Within DFT-PBEsol, AlInS3 (space group P63/mmc, hexagonal) is found to have a ΔH_f of -0.8 eV atom⁻¹.

CrCu2Pd5 (space group I4/mmm, tetragonal) (lattice fixed to that of CrNi5Cu2) was studied in DFT-r2SCAN, where its net magnetization equals 0.4 μB/atom.

Within vdW-DF-cx, AlRu2Ti3 (space group P4/mmm, tetragonal) (remark: doubtful: it includes the strain energy of another functional's geometry) is found to have a ΔH_f of -0.6 eV atom⁻¹.

Within HSE06@PBE, ordered WSe0.25Te1.75 (space group Pm, monoclinic) is found to have a computed energy gap of 1.2 eV.

IrLiSiTi (space group F-43m, cubic) was studied in DFT-HSE06, where its computed energy gap equals 1.9 eV.

Within DFT-r2SCAN, La5Pb3Zn (space group P63/mcm, hexagonal) ((0001) plane strained biaxially by -0.8%) is found to have a strain component in the direction normal to (0001) of 0.839 %.

Co2Cu2NiAl5 (space group P-1) was studied in DFT-HSE06, where its N(E) within ~0.4 eV of E_F equals 0.327 states/eV per atom.

Co6GeV (space group P4/mmm, tetragonal) (-1.5% biaxial strain in (001), no Poisson relaxation) was studied in DFT-PBEsol, where its N(E) within ~0.2 eV of E_F equals 1.210 states/eV per atom, its spin polarisation of the electronic states near the Fermi level equals -40.94 %, its highest spin moment of any atom equals 1.400 μB, its E_strained − E_unstrained equals 7.935 meV/atom and its mean in-plane stress σ_∥ (positive = tensile) equals -8.166 GPa.

GeS (space group Imma) (at 1.5 GPa) was studied in r²SCAN+D3(BJ), where its cell length a equals 3.405 Å, its cell length b equals 4.056 Å, its cell parameter along the c axis equals 14.20 Å, its mass density equals 3.547 g/cm^3, its avg. NN distance r_NN equals 2.227 Å and its shortest Ge–neighbor distance in the first coordination shell equals 2.227 Å. When GeS (amorphous) at ambient pressure is measured, the density is 3.31 g/cm³ (red-brown form, specific gravity).

BaTa7O9 (space group P4/mmm) was studied in PET-OMAD-S (machine-learned potential), where its G_H equals 126.0 GPa, its aggregate Young's modulus Y (VRH) equals 318.2 GPa, its C11 equals 472.2 GPa, its C12 equals 117.1 GPa, its C13 equals 122.8 GPa and its C33 equals 358.8 GPa.

AuCa2GaSe4 (space group I-42m, tetragonal) was studied in DFT-r2SCAN, where its computed smallest direct gap equals 1.311 eV.

Hf4S6SeTe (space group P3m1, trigonal) was studied in r²SCAN+rVV10, where its mass density equals 6.526 g/cm^3, its avg. NN distance r_NN equals 2.576 Å, its cell length a equals 3.675 Å, its cell parameter along the c axis equals 24.21 Å and its average nearest-neighbor distance at the 6-coordinate Hf site equals 2.597 Å.

Within HSE06+D3(BJ), Sn3Se4Te2 (space group P3m1) (on the lattice of Mo3Se4Te2) is found to have a N(E) within ~0.2 eV of E_F of 0.404 states/eV per atom.

Hf3N4 (space group C2/m) was studied in DFT-HSE06, where its computed energy gap equals 1.9 eV. In the lab, Hf3N4 (I-43d) shows a band gap of 2.05 eV (soft X-ray absorption and emission spectroscopy).

Within DFT-r2SCAN, CaSrO4 (space group C2/m) (at 12 GPa) is found to have a volume of 12 Å^3/atom.

GeInP (space group P63mc, hexagonal) ((11-20) plane strained biaxially by -4.5%) was studied in DFT-PBEsol (remark: doubtful), where its cell parameter along the c axis equals 10.42 Å and its longest center-to-vertex distance in the In coordination polyhedron equals 3.131 Å.

CaGa6Pt (space group P4/mmm, tetragonal) (+1% biaxial strain in (001), no Poisson relaxation) was studied in OFR2, where its N(E) within ~0.2 eV of E_F equals 0.281 states/eV per atom.

antiperovskite Co3CuN was studied in r²SCAN+SOC, where its N(E) within ~0.2 eV of E_F equals 0.386 states/eV per atom, its highest spin moment of any atom equals 1.666 μB and its maximum absolute site-resolved orbital moment m_orb equals 0.093 μB.

Within DFT-HSE06, In3Sc4Se (space group Cmmm, orthorhombic) is found to have a computed energy gap of 0.0 eV.

C2FeY (space group P4/nmm, tetragonal) (lattice fixed to that of LuFeC2) was studied in DFT-PBEsol, where its avg. NN distance r_NN equals 1.809 Å and its average nearest-neighbor distance at the 5-coordinate Y site equals 2.398 Å.

Within PET-MAD-S 1.6 (machine-learned potential), HgMg7S6Se2 (space group P3m1, trigonal) is found to have a G_H of 18.71 GPa, an aggregate Young's modulus Y (VRH) of 50.36 GPa, a C11 of 81.35 GPa, a C12 of 45.55 GPa, a C13 of 36.20 GPa and a C33 of 91.34 GPa.

In5GaSb6 (space group C222) (+1% biaxial strain in the (010) plane) was studied in DFT-r2SCAN, where its volume equals 34 Å^3/atom.

Within DFT-PBEsol, CoFe3MnNi (space group P4mm, tetragonal) (lattice fixed to that of Fe3CoPdNi) is found to have a N(E) within ~0.2 eV of E_F of 1.289 states/eV per atom, a spin polarisation of the electronic states near the Fermi level of -28.09 % and a highest spin moment of any atom of 2.801 μB.

Within DFT-r2SCAN, Ta2GaC MAX phase (space group P63/mmc) is found to have a ΔH_f of -0.6 eV atom⁻¹.